Computed values

compound  symmetry  system  method  result  lab value
KAgCl2 (potassium dichloroargentate(I))  I4_1/amd  -  r2SCAN+rVV10  crystallographic density D_x 3.56 g/cm3; formation energy ΔE_cp relative to the most competing phases 29 meV/atom; atomisation energy per atom 3.13 eV atom⁻¹  -
perovskite potassium trifluoromagnesate  -  -  DFT-HSE06  theoretical smallest direct gap 9.91 eV  -
Cu3Be2B2S7  C2  no spin  DFT-PBE  G-modulus 53 GPa; Young's modulus 135 GPa  -
SrBiO2Cl  Cmcm  -  r2SCAN+rVV10  crystallographic density D_x 6.17 g/cm3; formation energy ΔE_cp relative to the most competing phases -55 meV/atom; atomisation energy per atom 4.57 eV atom⁻¹  -
MnNbO4  C2/m  -  DFT-r2SCAN  max. atomic moment 3.24 μB; magnetic polarization J 0.00 T; energy of the lowest non-ferromagnetic order relative to the ferromagnetic state -4 meV per magnetic atom  -
Sc2ZnGa  Fm-3m  -  DFT-r2SCAN  crystallographic density D_x 5.06 g/cm3; formation energy ΔE_cp relative to the most competing phases 2 meV/atom; atomisation energy per atom 3.65 eV atom⁻¹; electronic DOS g(E_F) 0.65 per eV per atom  -
Fe2IBr3  Pm  -  r2SCAN+rVV10  theoretical bandgap 0.31 eV  -
Hf4Ta2O13  C2  -  DFT-HSE06  cell volume per atom 10.5 Å³ per atom  -
CuZrI6  C2  -  r2SCAN+rVV10  crystallographic density D_x 4.95 g/cm3; formation energy ΔE_cp relative to the most competing phases 34 meV/atom; atomisation energy per atom 3.05 eV atom⁻¹  -
Li2SnTeO6  Pnn2  -  DFT-r2SCAN  cell volume per atom 10.9 Å³ per atom  volume 10.89 Å³/atom (diffraction)
inverse perovskite Sr3GeO  Pnma  -  DFT-r2SCAN  heat of formation -1.60 eV atom⁻¹  -
TlAlF4 (thallium tetrafluoroaluminate)  I4/mcm  -  r2SCAN+rVV10  heat of formation -3.29 eV atom⁻¹  -
BeMnSiO4  Pc  -  r2SCAN+U  cell volume per atom 11.1 Å³ per atom  -
ThRhAs  F-43m  -  DFT-r2SCAN  crystallographic density D_x 9.94 g/cm3; formation energy ΔE_cp relative to the most competing phases 131 meV/atom; atomisation energy per atom 5.93 eV atom⁻¹  -
LiAl(OH)4  Pm  -  r2SCAN+rVV10  total magnetic moment per atom 0.00 μB per atom  -
MnVSe2  P-3m1  -  DFT-r2SCAN  crystallographic density D_x 5.71 g/cm3; formation energy ΔE_cp relative to the most competing phases 17 meV/atom; atomisation energy per atom 4.22 eV atom⁻¹  -